DFT results

We ran revTPSS on CuSr3Ba3Sb2 (space group P-62m) and found that its density ρ is 4.64 g/cc and its N(E_F) is 0.68 per eV per atom. We ran r2SCAN+rVV10 on the (10-12) face of Bi3Th5 (space group P63/mcm) and found that its E_vac − E_F is 3.4 eV. We ran r2SCAN+rVV10 on Au (space group Cmmm) and found that its calculated band-gap energy is 0.0 eV. Experimentally, Au (Fm-3m) has a band gap of 0 eV (a metal, no gap). When W2Ta2Sc3CsO16 (space group P2/c) is calculated with HSE06, the magnetic moment is 0.0 μB per atom. We ran r2SCAN on the (210) surface of Pa3Ge (space group I-42m) and found that its surface energy is 1.4 J/m2. We ran r2SCAN on VAcO4 (space group I41/amd) and found that its bulk modulus B_0 is 106 GPa. We ran HSE06 on Al4InZnAs5Te (space group Pmc21) and found that its calculated minimum direct band gap is 2.20 eV. We ran r2SCAN on NdZnPO (space group P4/nmm) and found that its modulus of rigidity (G) is 43 GPa and its tensile modulus is 111 GPa. When LiHg2Cd8MoS12 (space group P1) is calculated with r2SCAN+rVV10, the density ρ is 5.07 g/cc, the decomposition energy (negative if stable) is 137 meV/atom and the cohesive energy E_c is 3.00 eV/atom. We ran r2SCAN on Hf3Ca2S8 (space group Pbam) and found that its bulk modulus B_0 is 26 GPa. We ran HSE06 on GaInN2 (space group R3m) and found that its V/N is 13 Å³/atom. We ran r2SCAN on GdAg9Au17 (space group Imm2) (remark: the magnetic order is undecided) and found that its largest site-resolved magnetic moment is 7.05 Bohr magnetons, its spontaneous magnetization is 0.00 T, its magnitude of the spin polarization at the Fermi level is 0.00 % and its energy of the lowest non-ferromagnetic order relative to the ferromagnetic state is -1 meV per magnetic atom.